C2CeNi [Amm2] was studied in DFT-PBE, where its isotropic shear modulus equals 65.8 GPa, its isotropic Young's modulus equals 171 GPa, its isotropic Poisson's ratio equals 0.298, its elastic constant C11 equals 183 GPa, its elastic constant C12 equals 62.4 GPa and its elastic constant C13 equals 92.6 GPa.
alpha-lanthanum was studied in DFT-HSE06, where its bulk modulus equals 25 GPa. In the lab, it shows a bulk modulus of 27.85 GPa (298 K).
europium(II) fluoride [Fm-3m] was studied in vdW-DF2, where its spin moment of Eu equals 6.73 μB.
Within vdW-DF2, CeB4 [P4/mbm] is found to have a net magnetic moment of 0.09 μB/atom.
Within PBE+D3, double perovskite Ba2MgWO6 [Fm-3m] is found to have an electronic permittivity of 4.54.
Nb3Br8 [R-3m] was studied in DFT-r2SCAN, where its lattice constant a equals 7.132 Å and its lattice constant c equals 40.671 Å. In the lab, it shows a = 7.08, c = 38.975 Å (diffraction).
hcp hafnium was studied in AM05, where its lattice constant a equals 3.159 Å and its lattice constant c equals 4.999 Å. Experiment gives it a = 3.2, c = 5.06 Å (hexagonal).
L21 Ru2SiV was studied in rev-vdW-DF2, where its lattice constant a equals 5.908 Å.
B3Ba5FO9 [Pnma] was studied in B3LYP, where its formation energy equals -3.16 eV/atom.
Within LAK, Mn2Nb Laves phase is found to have a formation energy of -0.01 eV/atom. Experiment gives Mn2Nb (P63/mmc) a formation enthalpy of -45.2 kJ/mol (at 298 K, by drop calorimetry).
B1 strontium oxide was studied in PBE+D3, where its TO phonon at Γ equals 205 cm⁻¹. Measurements on SrO (Fm-3m) find a zone-centre TO phonon of 227 cm⁻¹.
tetragonal BiOBr [P4/nmm] (on the r2SCAN+rVV10 structure) was studied in QSGW, where its computed band gap equals 4.05 eV. As measured, it has a band gap of 2.87 eV.